Computed values

InGeSb2 (R-3m), fixed InSnSb2 cell
functional: GGA-PBEsol
remark: without LO-TO splitting
highest phonon wavenumber at q = 0 (without LO–TO splitting): 117 cm-1

Al2SiTe (I-42d), applied [001]–[100] shear of +0.75%
functional: HSE
remark: without LO-TO splitting
highest phonon wavenumber at q = 0 (without LO–TO splitting): 475 cm-1

baddeleyite-type TiO2 (P21/c), +1.5% shear strain between [100] and [010]
functional: r²SCAN
remark: without LO-TO splitting
highest phonon wavenumber at q = 0 (without LO–TO splitting): 797 cm-1
measured: unstrained TiO2 (rutile, P42/mnm): highest zone-centre phonon = 826 cm⁻¹ (Raman-active B2g mode)

TaNbCu3Al3 (P4mm)
functional: HSE
remark: without LO-TO splitting
highest phonon wavenumber at q = 0 (without LO–TO splitting): 344 cm-1

SnAu2MgTe4 (I-4)
functional: PET-MAD-S 1.6 (machine-learned potential)
remark: without LO-TO splitting
highest phonon wavenumber at q = 0 (without LO–TO splitting): 250 cm-1

MoTiSe3Te (P3m1)
functional: r2SCAN+rVV10
remark: without LO-TO splitting
highest phonon wavenumber at q = 0 (without LO–TO splitting): 325 cm-1

ZnCs2F4 (I4/mmm)
functional: PET-MAD-S 1.6 (machine-learned potential)
remark: without LO-TO splitting
highest phonon wavenumber at q = 0 (without LO–TO splitting): 386 cm-1

LiI (P-3m1), uniaxial strain ε = +1% along [1-100]
functional: DFT-LDA
remark: without LO-TO splitting
highest phonon wavenumber at q = 0 (without LO–TO splitting): 306 cm-1
measured: LiI (Fm-3m): highest zone-centre phonon = 144 cm⁻¹ (film, far-infrared transmission)

SnPb4S4Se (R-3m), -1% (0001) biaxial strain
functional: PET-MAD-S 1.6 (machine-learned potential)
remark: without LO-TO splitting
highest phonon wavenumber at q = 0 (without LO–TO splitting): 254 cm-1

MgSrS4 (I222)
functional: GGA-PBEsol
remark: without LO-TO splitting
highest phonon wavenumber at q = 0 (without LO–TO splitting): 454 cm-1

CaCrF6 (R-3m)
functional: GGA-PBEsol
remark: without LO-TO splitting
highest phonon wavenumber at q = 0 (without LO–TO splitting): 630 cm-1

Mg2SeI2 (P-3m1)
functional: rev-vdW-DF2
remark: without LO-TO splitting
highest phonon wavenumber at q = 0 (without LO–TO splitting): 306 cm-1

Ni2MoZrGe4 (P4mm)
functional: MACE-MPA-0 (machine-learned potential)
remark: without LO-TO splitting
highest phonon wavenumber at q = 0 (without LO–TO splitting): 259 cm-1

27R-SiC (R3m), +1.6% biaxial strain in the (0001) plane
functional: GGA-PBEsol
remark: without LO-TO splitting
highest phonon wavenumber at q = 0 (without LO–TO splitting): 925 cm-1
measured: unstrained SiC (3C (zinc blende), F-43m): highest zone-centre phonon = 797.5 cm⁻¹ (292 K, FTIR reflectance)

rhombohedral WS2, uniaxial strain ε = -1.6% along [1-100]
functional: rVV10
remark: without LO-TO splitting
highest phonon wavenumber at q = 0 (without LO–TO splitting): 415 cm-1
measured: WS2 (P63/mmc): highest zone-centre phonon = 438 cm⁻¹ (at 300 K, by infrared reflectance, on a pressed pellet)

GeHfO3 (P21/m)
functional: r²SCAN
remark: without LO-TO splitting
highest phonon wavenumber at q = 0 (without LO–TO splitting): 692 cm-1